Formula  Space group  System  Method  Remark  Result  lab value
YZrAg4  Cmmm, #65  -  r²SCAN  -  formation energy per atom -0.2 eV atom⁻¹  -
FeIr5  Cmmm, #65  +1.2% [100] uniaxial strain  r²SCAN  -  first-shell Fe bond distance (max.) 2.727 angstrom; strain averaged over the two transverse directions -0.362 %  -
cubic niobium-tin  -  -1% [111] uniaxial strain  MACE-MPA-0 (machine-learned potential)  without LO-TO splitting  highest phonon wavenumber at q = 0 (without LO–TO splitting) 151 1/cm  -
Hf2GePtS8  C2/m, #12  -  r²SCAN  -  atomic volume 22 Å3/atom  -
ZnAl2Se4  I-4  -  PBEsol  -  bulk modulus K 43 GPa  bulk modulus = 43.7 GPa (defect chalcopyrite, second-order Birch-Murnaghan fit, high-pressure X-ray diffraction)
Ga2BP3  P3m1, #156  -  r²SCAN  -  atomic volume 17 Å3/atom  -
δ′-dititanium nitride  -  -  MN15-L  -  calculated E_gap 0.0 eV  -
Cs3KAg2Sb2  Pm, #6  -  PBEsol  doubtful  mean electronic dielectric constant ε∞ 7.277; mean long-wavelength refractive index 2.697  -
NaLi2AgSr2S4  Cm, #8  -  PET-OMat-S (machine-learned potential)  -  S-wave velocity of the polycrystalline material 2.625 km s⁻¹; elastic Debye temperature θD 308.6 K  -
BeZn2S3  Imm2, #44  -  r²SCAN  -  a 3.675 angstrom; b lattice parameter 11.04 angstrom; cell parameter along the c axis 5.240 angstrom; mass density 3.686 g cm⁻³; average nearest-neighbor distance 2.186 angstrom; min. Be–1NN distance 2.105 angstrom  -
LiGaSe2  I-42d  -  MS-PBEl  -  atomic volume 24 Å3/atom  LiGaSe2 (Pna21): volume = 22.98 Å³/atom (diffraction)
HgAl2SeTe3  P1, #1  -  r2SCAN+rVV10  -  calculated E_gap 1.5 eV  -